{"compound": "Ge3Si3N8", "space_group": "C2, no. 5", "system": "uniaxially strained by +3.6% along [100]", "method": "HSE06@PBE", "computed band gap [eV]": 3.91}
{"compound": "Ge2NI", "space_group": "Pmn2_1, no. 31", "method": "DFT (LDA)", "volume [Å³ per atom]": 20.2}
{"compound": "Li2Hf2O5 (lithium hafnium oxide)", "space_group": "P4/mmm, no. 123", "method": "DFT-PBE", "computed smallest direct gap [eV]": 2.637}
{"compound": "Ge5SnN8", "space_group": "I-4", "method": "PET-OMat-S (machine-learned potential)", "energy of formation [eV per atom]": 0.03}
{"compound": "alpha-tin", "space_group": "Fd-3m, no. 227", "system": "at 2 GPa", "method": "GFN1-xTB (tight binding)", "volume [Å³ per atom]": 33.3, "measured": "Sn (Fd-3m) at ambient pressure: volume = 34.19 Å³/atom (diffraction)"}
{"compound": "CdZnSSe", "space_group": "P3m1, no. 156", "method": "TASK", "computed smallest direct gap [eV]": 2.287, "measured": "Cd0.5Zn0.5S0.5Se0.5 (wurtzite, P63mc): band gap = 2.45 eV (film, 300 K, optical transmission)"}
{"compound": "MgCdHfGeO6", "space_group": "R3, no. 146", "method": "DFT-r2SCAN", "hole mass (harmonic mean over directions) [m_e]": 2.007}
{"compound": "Al2InN3 (aluminum indium nitride)", "space_group": "Cmc2_1, no. 36", "system": "(001)-plane biaxial strain: +1.5%", "method": "DFT-PBE", "volume [Å³ per atom]": 12.4}
{"compound": "Mg7ZnO8 (magnesium zinc oxide)", "space_group": "Cmmm, no. 65", "system": "uniaxially strained by -1.5% along [100]", "method": "DFT (LDA)", "remark": "doubtful", "hole mass (harmonic mean over directions) [m_e]": 1.775}
{"compound": "GeSiN2O", "space_group": "Cm, no. 8", "system": "uniaxially strained by -1.2% along [001]", "method": "DFT-PBEsol", "volume [Å³ per atom]": 12.7}
{"compound": "Cs3Bi7Se12 (cesium bismuth selenide)", "space_group": "Cm, no. 8", "system": "uniaxially strained by +2% along [100]", "method": "PET-OMat-S+D3(BJ) (machine-learned potential)", "volume [Å³ per atom]": 33.1, "measured": "unstrained Cs3Bi7Se12 (Cm): volume = 33.29 Å³/atom (293 K, diffraction)"}
{"compound": "BaFe2SnO6", "space_group": "P4/mmm", "method": "DFT-PBEsol", "density of states within about 0.2 eV of the Fermi level [states/eV per atom]": 0.431, "spin polarisation near the Fermi level [%]": 1.44, "largest spin moment on one atom [μB]": 2.670}
{"compound": "Cu6Al5 intermetallic", "space_group": "C2/c, no. 15", "method": "EAM (force field)", "remark": "without LO-TO splitting", "top optical phonon [cm⁻¹]": 372}
{"compound": "BaFCl", "space_group": "P4/nmm, no. 129", "method": "PET-OMat-S (machine-learned potential)", "volume [Å³ per atom]": 24.3, "measured": "volume = 23.25 Å³/atom (diffraction)"}
{"compound": "calcite-type GaBO3", "space_group": "R-3c", "system": "-3% biaxial strain in the (0001) plane", "method": "DFT-PBE", "mean in-plane stress, positive in tension [GPa]": -15.41}
{"compound": "iron digermanide (FeGe2)", "space_group": "Fmmm, no. 69", "system": "+4.5% [100]/[001] shear strain", "method": "DFT-r2SCAN", "net moment [μB per atom]": 0.00}
{"compound": "Ag2TaNbO6", "space_group": "R3", "system": "+2% biaxial strain in the (0001) plane", "method": "DFT-PBE", "energy relative to the unstrained cell [meV/atom]": 6.000, "mean in-plane stress, positive in tension [GPa]": 3.932}
{"compound": "Pb3ZrTi2O9", "space_group": "P4mm", "system": "+0.75% biaxial strain in the (001) plane", "method": "DFT-PBE", "hole mass (harmonic mean over directions) [m_e]": 0.594}
{"compound": "CdInGaS4 (cadmium indium gallium sulfide)", "space_group": "P222, no. 16", "method": "DFT-r2SCAN", "volume [Å³ per atom]": 24.4, "measured": "CdInGaS4 (P3m1): volume = 24.13 Å³/atom (diffraction)"}
{"compound": "BaAlBO3F2", "space_group": "P-62c", "method": "revPBE", "computed smallest direct gap [eV]": 6.815, "measured": "optical gap = 7.52 eV (UV absorption edge)"}
{"compound": "rock-salt magnesium selenide", "system": "(111)-plane biaxial strain: +2.4%", "method": "HSE06@PBE", "computed smallest direct gap [eV]": 3.106, "measured": "unstrained MgSe (zincblende, F-43m): band gap = 4.0 eV"}
{"compound": "RhCo intermetallic", "space_group": "R-3m, no. 166", "method": "LAK", "computed band gap [eV]": 0.00}
{"compound": "rhodium (Rh)", "space_group": "Fm-3m, no. 225", "method": "DFT-PBE", "volume [Å³ per atom]": 14.1, "measured": "volume = 13.75 Å³/atom (diffraction)"}
{"compound": "Ca2Mn3Ni9As7", "space_group": "P-6", "method": "DFT-PBE", "energy of formation [eV per atom]": -0.49}